First-principles data

Formula & Space group & System & expt. & Method & Remark & Result \\
\hline
barium zirconium trisilicate (BaZrSi$_3$O$_9$) & P-6c2 & (0001) in-plane biaxial strain of -3% & - & PET-MAD-S 1.6+D3(BJ) (machine-learned potential) & - & total energy per atom referenced to zero strain 13.48 meV/atom; direction-averaged in-plane stress σ$_{ip}$ (positive for tension) -5.223 GPa \\
BaSrZr2O6 & P4/mmm & +3.6% shear strain between [100] and [001] & - & r2SCAN & - & total energy per atom referenced to zero strain 4.961 meV/atom; shear stress 3.027 GPa \\
Cs2AgInBr6 & P4/mmm & - & - & SevenNet-l3i5 (machine-learned potential) & - & mean atomic volume 36 A^3/atom \\
AgP2BiS6 & - & sheet, on the lattice of AgP2BiSe6 & - & PW91 & doubtful: a control may not isolate what it is meant to, or may not be quite as described & electron affinity χ 4.5 eV \\
ordered Ga$_{0.25}$Al$_{0.75}$N & Pm & (010) in-plane biaxial strain of -1% & - & PBEsol & - & static dielectric constant 9 \\
gamma-InSe & R3m & +3% uniaxial strain along [0001], other dimensions held & unstrained InSe (gamma (layered), R3m): highest zone-centre phonon 227 cm⁻¹ (Raman) & optB88-vdW & without LO-TO splitting & highest Γ-point phonon frequency 215 cm^-1 \\
TaWO4 & Pmmm & - & - & PBEsol & - & mean density of states in a window of roughly ±0.4 eV centred on E$_F$ 0.383 states/eV per atom \\
SnSi2C3 & P3m1 & - & - & HSE06 & - & theoretical energy gap 2.0 eV \\